Simulation summary

formula; space group; system; functional; remark; result; experiment
Mg2C2O3Se3; C2; -; PBE; -; incompressibility 30 GPa; -
ordered Ta1.6Nb0.4C; C2/m; +4.5% uniaxial deformation along [100]; PBEsol; -; "lattice parameter along the a axis 19.73 Å; unit-cell parameter b 3.107 Å; unit-cell parameter c 7.062 Å; theoretical density 13.49 g cm⁻³; mean nearest-neighbour (NN) spacing 2.180 Å; minimum first-shell distance around Ta 2.177 Å"; -
Bi3Sb2Te5; R-3m; under 4.5 GPa; PBEsol; -; density of states within about 0.2 eV of the Fermi energy 0.513 states/eV per atom; -
B11 CuTi; -; -; PBEsol; without LO-TO splitting; highest Γ-point phonon frequency 310 cm⁻¹; -
LuGaAl2O6; R3; -; HSE06@PBE; -; computed minimum direct band gap 5.988 eV; -
VTiO4; Cmmm; +1% uniaxial deformation along [001]; PBEsol; -; volume per atom 10.1 Å³ per atom; -
ordered Ti0.5Zr0.5O2; Cmmm; under 5 GPa; rev-vdW-DF2; -; computed minimum direct band gap 2.291 eV; Ti0.5Zr0.5O2 (alloy, Pbcn) at ambient pressure: band gap 3.65 eV (diffuse reflectance at room temperature)
tantalum pentoxide; Pmm2; -; PET-OMat-S+D3(BJ) (machine-learned potential); -; volume per atom 12.6 Å³ per atom; Ta2O5 (Pmmm): volume 12.73 Å³/atom (diffraction)
Al2AsSb; R3m; -; LDA; -; lowest optical-branch frequency at the BZ center (negative for an imaginary mode) 56.38 cm⁻¹; -
Al2Ti; P-3m1; -; r2SCAN; -; density of states within about 0.2 eV of the Fermi energy 0.859 states/eV per atom; -
InScN2; P3m1; on the lattice of InAlN2; PBE; -; m_e* 0.28 m0; -
TaFeSr2O6; P4/mmm; -; r2SCAN; -; "lattice parameter along the a axis 3.961 Å; unit-cell parameter c 8.100 Å; theoretical density 6.638 g cm⁻³; mean nearest-neighbour (NN) spacing 2.108 Å; minimum first-shell distance around O 1.957 Å; first-shell O bond distance (max.) 2.093 Å"; -
Ca2NI; R-3m; -3% uniaxial deformation along [11-20]; PBEsol+D3(BJ); -; computed electronic band gap 1.90 eV; -
MgScAlO4; R3m; -; SCAN; -; computed electronic band gap 5.00 eV; -
Ni3MnB2C2; P-6m2; -; PBE; -; net magnetic moment μ 0.11 Bohr magnetons per atom; -
Zn2SeS; P63mc; P3m1 order with 50% unlike pairs; MACE-MPA-0 (machine-learned potential); -; volume per atom 22.0 Å³ per atom; -
Hf3NbO8; P-4m2; -; r2SCAN+rVV10; -; formation enthalpy -3.59 eV atom⁻¹; -
CoTaC; Pmma; -; PBE; -; "lattice parameter along the a axis 10.48 Å; unit-cell parameter b 2.990 Å; unit-cell parameter c 6.321 Å"; -
BaPbPI; Pmm2; -; TPSS; -; computed minimum direct band gap 0.994 eV; -
TaSiC2; P3m1; +1.5% biaxial strain in the (0001) plane, other dimensions held; PBE; -; "strain energy 7.056 meV atom⁻¹; mean in-plane normal stress in the tension-positive convention 6.635 GPa"; -
α-molybdenum diboride; P6/mmm; shear strain of +2.25% between the [0001] and [11-20] directions; LDA; doubtful: differences from other cells or methods may come from unequal k-meshes, smearings or other settings; lowest optical-branch frequency at the BZ center (negative for an imaginary mode) 291.1 cm⁻¹; -
D019 SnTi3; -; -; PET-MAD-S 1.6 (machine-learned potential); -; volume per atom 18.0 Å³ per atom; -
ordered GaSb0.75As0.25; P-43m; +1% uniaxial deformation along [001]; SevenNet-l3i5 (machine-learned potential); -; volume per atom 28.1 Å³ per atom; -
YInN2; P4/mmm; -; LDA; -; c44 109.0 GPa; -